MnH6C2P2O6 (P-1): calculated and measured properties

Volume. Calculations give 9.58 Å³/atom with DFT-r2SCAN and 9.4 Å³/atom with r2SCAN+rVV10. Measurements give 9.61 Å³/atom (298 K, diffraction).